Calculations on Hg2STe in P-4m2 with r2SCAN yield a formation energy from the elements of -0.18 eV/atom.

Calculations on In2Sc5AlN8 in P3m1 with PBE yield a theoretical density of 4.288 g cm⁻³, a nearest-neighbor distance averaged over all atoms of 2.083 Å, a lattice parameter a of 3.523 Å, a unit-cell edge length c of 21.38 Å and a ⟨d_NN⟩ (Sc site, 4-fold coordination) of 2.104 Å.

With PBEsol, we obtain for hexagonal WC in P-6m2 (+3% biaxial strain in the (0001) plane, other dimensions held) an electronic DOS in a window of about ±0.2 eV centered on the Fermi energy of 0.170 states/eV per atom, an average band velocity magnitude at E_F of 4.855 10⁵ m/s, a strain energy per atom of 53.06 meV/atom and a ⟨σ_∥⟩ (tension positive) of 25.15 GPa.

With r2SCAN, we obtain for Al3B5As8 in Cm ((010) biaxial strain, ε = +2%) a longest center-to-vertex distance in the Al coordination polyhedron of 2.533 Å and an ε_zz (z normal to the (010) plane) of -1.015 %.

Experiment gives NdS (Fm-3m) a density of 6.23 g/cm³ (x-ray) and a = 5.681 Å (NaCl type). With PBE, we obtain for rock-salt neodymium monosulfide a theoretical density of 6.053 g cm⁻³, a nearest-neighbor distance averaged over all atoms of 2.892 Å, a lattice parameter a of 5.783 Å and a ⟨d_NN⟩ (S site, 6-fold coordination) of 2.892 Å.

In the lab, LaAlO3 (perovskite, R-3c) shows a formation enthalpy of -1801.6 kJ/mol (298 K). With PBE, we obtain for LaAlO3 in R-3 a formation energy from the elements of -2.98 eV/atom.

Calculations on HoAgTe2 in I41/amd with r2SCAN yield a maximum spin magnetic moment on a single atom of 3.784 Bohr magnetons.

Calculations on Mg2CrSeO8 in Amm2 with PBE+U yield a theoretical direct band gap of 2.603 eV.

Experiment gives unstrained GaP (sphalerite, F-43m) a refractive index of 3.37. Experiment gives unstrained GaP (zincblende, F-43m) an electronic permittivity of 9.11 (300 K, derived from refractive index data). With PBE, we obtain for hexagonal gallium phosphide ((0001) biaxial strain, ε_∥ = +3%, ε_⊥ = 0) (remark: doubtful) an ε_∞ (isotropic average) of 10.93 and a directionally averaged long-wavelength refractive index of 3.306.

With AM05, we obtain for BaCaBi2Sb2 in Cm (remark: doubtful: it includes the strain energy of another functional's geometry) a formation energy from the elements of -0.51 eV/atom.

Experimentally, V3Si (Pm-3n) has a volume of 13.03 Å³/atom (diffraction). Calculations on A15 trivanadium silicide with r2SCAN yield a volume per atom of 12.8 Å³ per atom.

Calculations on HfNi6Al in P4/mmm with PBE yield a volume per atom of 12.1 Å³ per atom.

Calculations on SrCuFeF6 in P-31c with r2SCAN yield a maximum spin magnetic moment on a single atom of 4.010 Bohr magnetons.

Calculations on Sc2LuAlO6 in P-6m2 (+1.5% uniaxial strain parallel to [0001]) with PBEsol yield a theoretical direct band gap of 3.484 eV.

With PBE, we obtain for In4AsP3 in P-43m a bulk modulus of 57 GPa.

With SCAN, we obtain for Sn2ZrTiO6 in P4mm (remark: doubtful: it includes the strain energy of another functional's geometry) a formation energy from the elements of -2.60 eV/atom.